Simulation summary

[RPBE] Ag2AuSn [P3m1], +1% biaxial strain in the (0001) plane (remark: doubtful): density of states within about 0.2 eV of the Fermi level = 0.340 states/eV per atom
[PBE+U] AgAuCrO4 [No. 62]: largest spin moment on one atom = 0.000 μB
[SevenNet-l3i5 (machine-learned potential)] Ca2SiCO6 [No. 155]: elastic constant C44 = 28.34 GPa
[PBEsol+D3] CSiO4 [I41md], -1.2% uniaxial strain along [110]: hole mass (harmonic mean over directions) = 1.832 m_e
[GGA-PBEsol] MnP-type iron monophosphide [No. 62], +1.12% shear strain between [010] and [001] (remark: doubtful): density of states within about 0.2 eV of the Fermi level = 0.267 states/eV per atom
[PBEsol0] Sn4GeSTe4 [No. 160]: computed band gap = 0.9 eV
[GGA-PBEsol] SnWO5 [Pmc21], +3% biaxial strain in the (100) plane, other dimensions held: mean distance to the nearest neighbour = 1.862 Å, longest distance from O to its first shell of neighbours = 2.051 Å
[GGA-PBEsol] γ-magnesium silver antimonide: lattice constant a = 6.471 Å, density = 6.224 g/cm³, mean distance to the nearest neighbour = 2.802 Å, shortest distance from Sb to its first shell of neighbours = 2.802 Å, longest distance from Sb to its first shell of neighbours = 2.802 Å
[GGA-PBEsol] HfZrSi2O8 [I-4m2] (remark: doubtful): mean electron effective mass = 1.88 m_e
[DFT-LDA] Cd2ZnS2Se [No. 156]: computed band gap = 0.6 eV
[GGA-PBEsol] Sr3ZrTi2O9 [No. 164], +1.5% biaxial strain in the (11-20) plane (remark: doubtful): hole mass (harmonic mean over directions) = 1.208 m_e
[PET-OMat-S (machine-learned potential)] ZnSnSSe [No. 38], at 6 GPa: volume = 20 Å³/atom
[GGA-PBEsol] rock salt lanthanum monotelluride: volume = 33 Å³/atom; vs experiment: volume = 33.32 Å³/atom (diffraction)
[SCAN] InAlN2 [No. 123]: computed band gap = 1.8 eV; vs experiment: Al0.5In0.5N (alloy, wurtzite, P63mc): optical gap = 2.56 eV (film, sputtered on sapphire, degenerate n-type 10^20-10^21 cm-3, Burstein-Moss shifted)
[PBE+U] Ba2VIrO6 [No. 225]: largest spin moment on one atom = 0.000 μB
[PBE+D3(BJ)] WVSe4 [No. 164], on the lattice of WMoSe4: density of states within about 0.4 eV of the Fermi level = 0.278 states/eV per atom, spin polarisation near the Fermi level = -17.90 %, largest spin moment on one atom = 0.860 μB